Simulation summary

1. As<sub>3</sub>Al<sub>2</sub>B<sub>3</sub>N<sub>8</sub> (Pmm2, no. 25): PET-MAD-S 1.6 (machine-learned potential) (remark: doubtful: it includes the strain energy of another functional's geometry) E<sub>f</sub> -0.17 eV atom⁻¹
2. GaAl2As3 (I-4m2), -1% biaxial strain in the (001) plane: DFT (PBE) cell parameter a 4.021 Å, c-axis length 17.33 Å, density 4.129 g/cm^3, average nearest-neighbor distance 2.474 Å, shortest Al nearest-neighbour distance 2.471 Å, distance from Al to its farthest first-shell neighbor 2.475 Å
3. w-aluminium nitride, +1.6% [0001] uniaxial strain: DFT (PBE) CBM effective mass 0.29 m0
4. CuSeS (Pca21), +1% biaxial strain in the (001) plane: DFT (PBE) cell parameter a 6.066 Å, b-axis length 6.078 Å, c-axis length 5.951 Å, density 5.286 g/cm^3, average nearest-neighbor distance 2.294 Å, shortest Se nearest-neighbour distance 2.213 Å
5. SnPbSSe (R3m): DFT (PBEsol) E<sub>f</sub> -0.49 eV atom⁻¹
6. Mn<sub>2</sub>Co<sub>3</sub>Pt<sub>3</sub> (Pmm2, no. 25), with the lattice vectors of Mn<sub>2</sub>Co<sub>3</sub>Ni<sub>3</sub>: DFT-LDA density of states within about 0.2 eV of the Fermi energy 1.306 states/eV per atom, spin polarisation of the electronic states near the Fermi level 41.03 %, maximum local spin moment 1.913 μ_B
7. KCuH<sub>3</sub> (I4/mcm, no. 140): PET-OMat-S+D3(BJ) (machine-learned potential) (remark: doubtful: the cells may differ in a second way, such as a distortion that only some of them made, so their differences needn't come from the stated change; without LO-TO splitting) highest Γ-point phonon frequency 1527 cm⁻¹
8. GaAl<sub>2</sub>P<sub>2</sub>As (Imm2, no. 44): DFT (PBE) B<sub>0</sub> 75 GPa
9. layered perovskite Sr<sub>2</sub>VO<sub>4</sub>, +1.5% biaxial strain parallel to (110): SCAN magnetization M 0.14 Bohr magnetons per atom
10. Hf4CN2 (Cccm): DFT (PBEsol) atomic volume 13.3 Å^3/atom
11. BaCaF<sub>4</sub> (R-3m, no. 166): GLLB-SC calculated energy gap 12.25 eV
12. Sc<sub>4</sub>Al<sub>3</sub>N<sub>7</sub> (R-3m, no. 166), -4.5% biaxial strain parallel to (0001): hybrid DFT (HSE06) calculated energy gap 1.30 eV
13. B1 titanium monocarbide: DFT (r2SCAN) density of states within about 0.2 eV of the Fermi energy 0.129 states/eV per atom, G<sub>VRH</sub> 194.1 GPa, E<sub>Hill</sub> 467.3 GPa, elastic constant C<sub>11</sub> 531.5 GPa, elastic constant C<sub>12</sub> 128.3 GPa, elastic constant C<sub>44</sub> 189.3 GPa; vs measured: shear modulus = 186 GPa (face centered cubic), Young's modulus = 451 GPa (fcc), C11 = 513 GPa (halite, single crystal), C12 = 110 GPa (single crystal), C44 = 178 GPa (single crystal, 298 K)
14. Cd<sub>4</sub>SnSiO<sub>8</sub> (I-4, no. 82), +1.5% [001] uniaxial strain, lateral dimensions fixed: DFT (PBEsol) average nearest-neighbor distance 1.919 Å, shortest Si nearest-neighbour distance 1.659 Å, distance from Si to its farthest first-shell neighbor 1.659 Å
15. PbSnO<sub>3</sub> (lead metastannate) (P4mm, no. 99), with the lattice vectors of PbTiO<sub>3</sub>: HSEsol calculated minimum direct band gap 3.860 eV; vs measured: unstrained PbSnO3 (Fd-3m): band gap = 2.8 eV (powder, UV-vis diffuse reflectance)
16. BaPbZr2O6 (Amm2), at 6 GPa: DFT (r2SCAN) CBM effective mass 0.63 m0